Calculated properties

- intermetallic Mg14CuAl (P-6m2), neutral magnesium vacancy defect (next to 12 Mg), 48-atom cell, chemical potentials of the pure elements: PET-OMat-S (machine-learned potential) defect formation energy 0.6 eV
- Hf2Ta2CN3 (11-20) surface (P-3m1), 4.6 Å thin film: r2SCAN work function 4.0 eV
- Ta4Ru3Al (P4/mmm): PBEsol bulk modulus 214 GPa
- SrCuPtGe2 (strontium copper platinum germanide) (I-4m2), silicon substitutional on germanium, 1 in every 10 substituted: r2SCAN substitution energy -0.2 eV
- intermetallic AuAg2 (P-62m), palladium substitutional on gold (site 1 of 2), 1 in every 9 substituted: PBEsol density of states within about 0.4 eV of the Fermi level 0.288 states/eV per atom
- La3Sb (lanthanum antimonide) (Pm-3m), (311) surface, 8.9 Å thin film: HSE06 work function 2.8 eV
- Ba2SrS3 (Immm): PET-MAD-S 1.6 (machine-learned potential) lowest optical phonon at the zone centre (negative if imaginary) 79.94 cm⁻¹
- Ta2MoSe4Te2 (P3m1), chlorine substitutional on tellurium (site 2 of 2), 1 in every 8 substituted: MS-PBEl (remark: doubtful: it includes the strain energy of another functional's geometry) substitution energy 0.1 eV
- CrTaC2 (P4/mmm), (110) surface, 6.5 Å film: PBEsol (remark: doubtful) net moment 0.4 μB per atom
- MgCo2AsP (Fmm2): HSE06 density of states within about 0.4 eV of the Fermi level 0.383 states/eV per atom, energy of mixing from MgCo2P2 and MgCo2As2 in the I4/mmm structure 72.55 meV/atom
- ordered LaIn0.2Al0.8 (P4/mmm), lead substitutional on aluminum (site 2 of 2), 1 in every 16 substituted: r²SCAN+SOC density of states within about 0.4 eV of the Fermi level 0.495 states/eV per atom
- TaNb3C2 (Pmn21), (100) surface, 9.2 Å film: LDA work function 3.4 eV
- ZnGa2SSe3 (P1), gold substitutional on zinc, 1 in every 5 substituted: PBEsol+D3(BJ) (remark: doubtful: it includes the strain energy of another functional's geometry) substitution energy 2.5 eV
- Sc3PtAu2In3 (P31m), Ni substituting for Au, 1 in 6: HSE06 density of states within about 0.4 eV of the Fermi level 0.371 states/eV per atom
- BaIr8P4 (barium iridium phosphide) (I4/m), (110) surface, 14.6 Å thin film: r2SCAN work function 5.2 eV
- intermetallic Sr3Ga4 (010) surface (Immm), 7.1 Å thin film: r2SCAN density of states within about 0.2 eV of the Fermi level 0.681 states/eV per atom
- HMgOF (Pmn21): r²SCAN-L mean electron mass 0.48 electron masses
- SnGe5 (tin germanide) (P63mc), phosphorus substitutional on germanium (site 4 of 5), 1 in every 40 substituted: LDA (remark: doubtful: it includes the strain energy of another functional's geometry) substitution energy 0.4 eV
- Ta3W2Mo (Pm), neutral Ta vacancy (next to 4 Mo, 4 Ta and 6 W), 36-atom cell: r²SCAN+D3(BJ)+SOC density of states within about 0.4 eV of the Fermi level 0.748 states/eV per atom
- CuAu-type copper indium disulfide: HSE06 theoretical widest gap near the Fermi level 1.211 eV, theoretical gap between filled and empty levels 1.211 eV [expt.: CuInS2 (chalcopyrite, I-42d): band gap = 1.53 eV (single crystal, 300 K, spectroscopic ellipsometry)]
- InAl2C (C2/m): HSE06 volume 16 Å³ per atom
- intermetallic Sc4Ag2CuAl (R-3m), gold substitutional on silver, 1 in every 8 substituted: HSE06 density of states within about 0.4 eV of the Fermi level 0.540 states/eV per atom
- wurtzite gallium(III) phosphide: HSE06 theoretical widest gap near the Fermi level 2.184 eV, theoretical gap between filled and empty levels 2.184 eV [expt.: GaP (P63mc): band gap = 2.19 eV (nanostructure, film, 10 K, photoluminescence excitation)]
- CaZnSi2N4 (I-4): WC mean electron mass 0.33 electron masses